a (1 1 0)-oriented Al$_{8}$Nb$_{3}$ surface [C2/m] (3.5 Å film) was studied in PBE, where its surface formation energy equals 1.86 J/m².
Within r2SCAN, a (0 1 0)-oriented PdTiSi$_{2}$ surface [P2$_{1}$/m] (5.3 Å film) is found to have a mean distance to the closest neighbouring atom of 2.431 Å, a slab thickness d between the centres of the outermost atoms of 3.988 Å and a min. internuclear distance of 2.364 Å.
Ge substituting for As (site 2 of 4) in Ga5AlP2As4 [Pm] (25% Ge) was studied in PBEsol, where its cell parameter a equals 6.852 Å, its cell parameter along the b axis equals 3.924 Å, its lattice constant c equals 9.766 Å, its ⟨d⟩ from the doped site to its 4 NNs equals 2.444 Å and its relative variation of the volume per atom equals 0.223 %.
Within PBE+D2, a 2D sheet of rhombohedral chromium(III) chloride (2 layers) is found to have a conduction band minimum below the vacuum level of 4.87 eV.
Within PBEsol, ordered Mg$_{0.5}$Zn$_{0.5}$O [P4/mmm] is found to have a cell parameter a of 3.004 Å, a lattice constant c of 4.238 Å, a calculated density of 5.284 g/cm³, a mean distance to the closest neighbouring atom of 2.119 Å and a min. internuclear distance of 2.119 Å.
Within PBEsol, the (0001) surface of beta-Si3N4 [P63/m] (5.9 Å film) is found to have a conduction band minimum below the vacuum level of 3.96 eV. When Si3N4 (amorphous) is measured, the electron affinity is 2 eV.
Within HSE06@PBE, a (110) film of BaS (about 11 Å thick, with Ca for the outermost Ba) is found to have a calculated band gap of 2.54 eV.
BaSiN$_{2}$ [Cmce] was studied in PBEsol, where its cell parameter a equals 5.615 Å, its cell parameter along the b axis equals 11.38 Å, its lattice constant c equals 7.582 Å, its calculated density equals 5.302 g/cm³, its mean distance to the closest neighbouring atom equals 2.002 Å and its Ba–neighbour distance averaged over the 6 closest atoms equals 2.865 Å. Measurements on it find a = 5.605, b = 11.361, c = 7.585 Å (150 K, diffraction, on the paper's own axes).
a (1 0 0)-oriented ordered Mg$_{0.5}$Zn$_{0.5}$F$_{2}$ surface [Cmmm] (10.1 Å film) was studied in PBEsol (remark: doubtful: it includes the strain energy of another functional's geometry), where its surface formation energy equals 0.56 J/m².
silicon-I was studied in HSE06, where its calculated widest gap in the density of states around E$_{F}$ equals 1.174 eV and its calculated occupied-unoccupied gap equals 1.174 eV. Measurements on Si (Fd-3m) find a band gap of 1.14 eV (diamond).
a (1 0 0)-oriented HfCo$_{2}$Si$_{2}$ surface [I4/mmm] (5.5 Å film) was studied in PBEsol, where its E$_{vac}$ − E$_{F}$ equals 4.64 eV.
The neutral Se vacancy in Ga4TeSeS2 [P3m1] (32-atom supercell, referenced to the pure elements) was studied in MACE-MPA-0+D3(BJ) (machine-learned potential), where its defect formation energy equals 2.85 eV.
ordered Hf$_{0.5}$Zr$_{0.5}$ [P$\bar{6}$m2] was studied in PBEsol, where its cell parameter a equals 3.174 Å, its lattice constant c equals 5.060 Å, its calculated density equals 10.14 g/cm³, its mean distance to the closest neighbouring atom equals 3.124 Å and its min. internuclear distance equals 3.124 Å.
A neutral Ti vacancy in TiRh3 [Pm-3m] (32-atom cell) was studied in PBEsol, where its DOS within ~0.4 eV of E$_{F}$ equals 0.968 states/eV per atom.
a (11$\bar{2}$0)-oriented BiSnCu$_{2}$ surface [P$\bar{6}$m2] (8.5 Å film) was studied in MS2, where its E$_{vac}$ − E$_{F}$ equals 4.48 eV.
Within PBE, SnNiAg$_{2}$ [P4/nmm] is found to have a DOS within ~0.4 eV of E$_{F}$ of 0.466 states/eV per atom.
Within MACE-MPA-0 (machine-learned potential), the (100) surface of Ti2Ni2GeSi [Pmn21] (5.5 Å film) is found to have a surface formation energy of 2.21 J/m².
The (11-20) surface of WC-type CrC [P-6m2] (4.0 Å film) was studied in MACE-MPA-0 (machine-learned potential), where its surface formation energy equals 3.11 J/m².
Ti substituting for Al in AlSb [P3m1] (1 in 18) was studied in PBEsol, where its calculated widest gap in the density of states around E$_{F}$ equals 0.476 eV and its calculated occupied-unoccupied gap equals 0.000 eV. In experiments on undoped AlSb (F-43m), the band gap is 1.65 eV (indirect).
AgReO4 [I41/a] was studied in PBE, where its cell parameter a equals 5.585 Å, its lattice constant c equals 11.59 Å, its calculated density equals 6.580 g/cm³, its mean distance to the closest neighbouring atom equals 1.879 Å and its min. internuclear distance equals 1.749 Å. Experimentally, it has a = 5.35 Å (scheelite type) and a density of 7.05 g/cm³ (298 K).
a (0 1 0)-oriented ordered Sn$_{0.5}$Ge$_{0.5}$O$_{2}$ surface [P2$_{1}$/c] (7.0 Å film) was studied in HSE03, where its calculated minimum direct energy gap equals 3.083 eV.
Within AM05, a (1 0 0)-oriented PtHfSi$_{2}$ surface [Pmn2$_{1}$] (8.2 Å film) is found to have an E$_{vac}$ − E$_{F}$ of 4.13 eV.
Within MACE-MPA-0 (machine-learned potential), ordered Hf$_{0.5}$Ti$_{0.5}$Si$_{2}$ [F222] is found to have a G$_{Hill}$ of 94.68 GPa, a VRH Young's modulus of 235.7 GPa, a VRH Poisson's ratio of 0.244, a polycrystalline longitudinal elastic wave velocity v$_{l}$ of 6.728 km/s, a polycrystalline shear wave velocity of 3.912 km/s and a Debye temperature Θ$_{D}$ from the average sound velocity of 522.2 K.
A sheet of PbSi3C3Sn was studied in PBEsol, where its cell parameter a equals 3.124 Å and its z$_{max}$ − z$_{min}$ of the atomic positions equals 10.62 Å.
Within PBE, a (1 0 0)-oriented rutile vanadium dioxide surface (9.2 Å film) is found to have an E$_{vac}$ − E$_{F}$ of 5.78 eV. As measured, VO2 (P21/c) has a work function of 4.81 eV.
Within PBEsol, NaSnBi2 [P4/mmm] is found to have a volume per atom of 28.1 Å^3/atom.
Substitutional nitrogen on the oxygen site (N$_{O}$) (site 2 of 2) in SnZnSc$_{2}$O$_{6}$ [R3] (8.33% N) was studied in HSE03 (remark: doubtful), where its calculated widest gap in the density of states around E$_{F}$ equals 2.093 eV.
Within PBE, substitutional mercury on the indium site (Hg$_{In}$) (site 2 of 5) in AlIn$_{5}$P$_{6}$ [Pm] (1 in 10) is found to have a substitutional energy of 1.46 eV.
a (11$\bar{2}$0)-oriented ordered PbS$_{0.5}$Te$_{0.5}$ surface [R$\bar{3}$m] (6.5 Å film) was studied in r2SCAN (remark: doubtful: it includes the strain energy of another functional's geometry), where its surface formation energy equals 0.54 J/m².
Within PBEsol, substitutional gallium on the silicon site (Ga$_{Si}$) (next to 4 Ge) in Sn$_{2}$Si$_{4}$C$_{3}$Ge$_{3}$ [Pmm2] (1 in 8) is found to have a cell parameter a of 3.572 Å, a cell parameter along the b axis of 11.19 Å, a lattice constant c of 5.135 Å, a ⟨d⟩ from the doped site to its 4 NNs of 2.357 Å and a relative variation of the volume per atom of 0.181 %.
Within rSCAN, a neutral arsenic vacancy (V$_{As}$) in CoAuAs$_{2}$ [P$\bar{3}$m1] (36-atom cell, from the pure elements) (remark: doubtful: it includes the strain energy of another functional's geometry) is found to have a defect formation energy of 1.22 eV.
MnFe2Ni3 [Pmmm] was studied in MEAM (force field) (remark: without LO-TO splitting), where its ω$_{max}$(Γ) equals 267 cm-1.